Simulation summary

LaNiGa3 [I4mm], +1.5% uniaxial strain along [001] by mBEEF => average DOS within approximately ±0.2 eV of the Fermi level 0.485 states/eV per atom
CuAlSe2 [P42/m] by GGA-PBEsol => formation enthalpy -0.5 eV/atom
trigonal Sc2YTe3 [P-3m1] by MACE-MPA-0 (machine-learned potential) => elastic constant C44 44.49 GPa, Poisson's ratio (Voigt–Reuss–Hill average) 0.319, vL (polycrystal) 3.940 km/s, transverse elastic wave velocity in the polycrystal 2.031 km/s, Debye temperature ΘD from the average sound velocity 226.1 K
monoclinic C6H12N2O4Sn [C2/c] by r²SCAN+rVV10 => lowest zone-center optical phonon frequency (negative if imaginary) 31.41 cm⁻¹
rhombohedral InAlGa4N6 [R3] by r2SCAN meta-GGA => atomic volume 12 Å³ per atom
monoclinic Y5S7 [C2/m] by HSE06 hybrid DFT => calculated bandgap energy 0.0 eV
tetragonal ZnHgSnTe3 [I4mm], P = 1 GPa by r2SCAN meta-GGA => atomic volume 28 Å³ per atom
tetragonal CoMo8 [I4/mmm] by r2SCAN meta-GGA => transverse elastic wave velocity in the polycrystal 3.326 km/s, Debye temperature ΘD from the average sound velocity 446.9 K
C28H22O2S4 [P21/c], at 1 GPa by HLE17 => hole effective mass (harmonic mean over directions) 1.602 m_e
SrGe2I6 [C2/m], +1% biaxial strain in the (001) plane by r²SCAN+rVV10 => elastic strain energy 0.523 meV atom⁻¹, half-trace of the in-plane stress tensor (compression negative) 0.249 GPa
rhombohedral ZrSe2 [R-3m] by DFT-LDA => G_Hill 16.72 GPa, Young's modulus E in the Hill approximation 43.58 GPa, elastic constant C11 115.3 GPa, elastic constant C12 25.34 GPa, elastic constant C13 13.94 GPa
rhombohedral In2Cd2O5 [R3m] by MACE-MPA-0 (machine-learned potential) => elastic constant C44 23.86 GPa, Poisson's ratio (Voigt–Reuss–Hill average) 0.396, vL (polycrystal) 4.853 km/s, transverse elastic wave velocity in the polycrystal 2.015 km/s, Debye temperature ΘD from the average sound velocity 273.2 K
hexagonal Ni2Rh3Ba [P6/mmm] by r2SCAN meta-GGA => elastic constant C33 249.4 GPa, elastic constant C44 69.42 GPa, Poisson's ratio (Voigt–Reuss–Hill average) 0.318, vL (polycrystal) 4.906 km/s, transverse elastic wave velocity in the polycrystal 2.537 km/s, Debye temperature ΘD from the average sound velocity 330.6 K
tetragonal Sb2O2Te [I4/mmm] by DFT-LDA (remark: doubtful: it includes the strain energy of another functional's geometry) => formation enthalpy -1.0 eV/atom
Pb2SnSe3 [P-3m1] by r2SCAN meta-GGA => calculated direct band gap 0.280 eV; vs expt.: Pb2SnSe3 (alloy, Fm-3m): band gap 0.1 eV (film, doped, 2 K, infrared Landau-level magneto-spectroscopy)
cubic MoF3 [Pm-3m] by HSEsol => net spin moment 0.8 μ_B/atom